DFT results

- yttrium orthotantalate in P-4m2, no. 115, at a pressure of 5 GPa: HSE06@PBE calculated smallest direct gap 4.808 eV; vs expt.: YTaO4 (C2/c) at ambient pressure: band gap = 5.0 eV (transmittance)
- In2Al6P5As3 in P3m1: PET-OMAD-S (machine-learned potential) shear modulus (Hill average) 34.78 GPa, Young's modulus (Hill average) 89.91 GPa, elastic constant C11 121.1 GPa, elastic constant C12 53.31 GPa, elastic constant C13 39.82 GPa, elastic constant C33 142.6 GPa
- BaCaO2 in P4/nmm: GGA-PBEsol calculated band gap 2.10 eV
- nickel monosilicide in Pmmn, no. 59, +1.12% shear deformation between [001] and [010]: DFT-LDA reflectance at 589 nm 53.38 %, refractive index at 589 nm 3.451, extinction coefficient at 589 nm 3.131, refractive index at 193 nm 1.762, extinction coefficient at 193 nm 2.740; vs expt.: NiSi (Pnma): refractive index = 2.039 (at 400 nm, polycrystalline film)
- CaYZn2Ga2 in P-3m1, no. 164: DFT-LDA density of states within about 0.2 eV of the Fermi level 0.421 states/eV per atom
- ordered NbSe0.75S1.25 in Cm, no. 8, Cm-type order, 58% pairs of dissimilar atoms: r²SCAN+D3(BJ) formation energy -1.14 eV per atom
- La2CdS4 in Fd-3m, no. 227: r2SCAN meta-GGA density 4.258 g/cm³, mean distance to the nearest neighbour 2.697 Å, lattice constant a 11.74 Å, mean distance from the La site to its 6 nearest neighbours 2.890 Å; vs expt.: La2CdS4 (Th3P4 type, I-43d): density = 5.12 g/cm³ (experimental density)
- BaWN3 in C2/m, no. 12: HSE06 hybrid DFT calculated band gap 2.04 eV